First-principles data

When tetragonal Ca6GaZn (I4/mmm) is calculated with HSE06, the density of states within about 0.4 eV of the Fermi level is 0.606 states/eV per atom.

When monoclinic Cd2Cs2Po2S (C2/m) is calculated with r²SCAN, the electron effective mass is 0.18 electron masses.

When monoclinic GeIn4Pb3Te4 (Pm) is calculated with rVV10, the volume is 38 Å³ per atom.

When the (001) surface plane of monoclinic Au2Pd3Sn2 (C2/m) (19.6 Å film) is calculated with OFR2, the density of states within about 0.2 eV of the Fermi level is 0.400 states/eV per atom.

We ran optPBE-vdW on orthorhombic CuSiO3 (copper metasilicate) (Pmma) (remark: not the ground state) and found that its largest spin moment on one atom is 0.642 μB.

We ran r²SCAN on sulfur substituting for iodine in a sheet of CdI2 (cadmium iodide) (1 in 24) and found that its calculated widest gap near the Fermi level is 2.314 eV and its calculated gap between filled and empty levels is 0.588 eV.

When hexagonal GaO3Y (P6_3cm) is calculated with GGA-PBEsol, the formation energy is -2.9 eV per atom.

When ZnS (F-43m) is measured, the volume is 19.84 Å³/atom (diffraction). We ran PET-OMat-S+D3(BJ) (machine-learned potential) on zinc-blende ZnS (F-43m) and found that its volume is 19 Å³ per atom.